Formula & Symmetry & System & Functional & Remark & Result & measured \\
\hline
h-BN & P63/mmc, hexagonal & ε_biax = +2.4% in the (0001) plane, all other strains zero & HSE06+BSE & - & binding energy of the lowest direct exciton 0.782 eV; energy of the lowest bright exciton 5.045 eV; refractive index at 589 nm with excitons 2.200 & unstrained BN (3-coordinated, P63/mmc): refractive index 1.952 (at 589 nm, mean over crystal directions); unstrained BN (hBN, P63/mmc): exciton binding energy 149 meV, or 0.149 eV (single crystal, optical absorption and cathodoluminescence) \\
CoCu3 & R-3m, rhombohedral & - & RPA@PBEsol & doubtful: it includes the strain energy of another functional's geometry & energy of formation 0.13 eV/atom & - \\
Ti2SiC & R3m & - & HSE & - & elastic Debye temperature 771.1 K & - \\
ordered YTe0.75Se1.25 & Fmm2, orthorhombic & - & rev-vdW-DF2 & doubtful: it includes the strain energy of another functional's geometry & energy of formation -1.46 eV/atom & - \\
RuRh2In & Fm-3m & - & r²SCAN & - & lowest optical phonon at the zone centre (negative if imaginary) 142.1 cm⁻¹ & - \\
Ag2AuIn & P4/mmm, tetragonal & - & GGA-PBEsol & - & energy of formation -0.11 eV/atom & - \\
BaSe4SrTi & P21/m, monoclinic & - & LDA & - & computed band gap 1.73 eV & - \\
BrCsF6 & R-3m, rhombohedral & - & HISS+SOC & without LO-TO splitting & top optical phonon 621 cm-1 & BrCsF6 (R-3): highest zone-centre phonon 562 cm⁻¹ (powder, Raman) \\
CoSiSr & P4/nmm, tetragonal & - & r²SCAN & - & energy of formation -0.43 eV/atom & - \\
BeLi2Br4 & I-42m & - & TM & - & volume 24.9 Å³/atom & - \\
Cl6KLiPd & P312, trigonal & ε_biax = -2.4% in the (11-20) plane, all other strains zero & r²SCAN & - & lowest optical phonon at the zone centre (negative if imaginary) 45.10 cm⁻¹; mean electronic relative permittivity 3.473; long-wavelength refractive index (mean over directions) 1.863 & - \\
LiO8 & Cm, monoclinic & - & AM05 & doubtful: the cells may differ in a second way, such as a distortion that only some of them made, so their differences needn't come from the stated change & density of states within about 0.2 eV of the Fermi level 0.279 states/eV per atom & - \\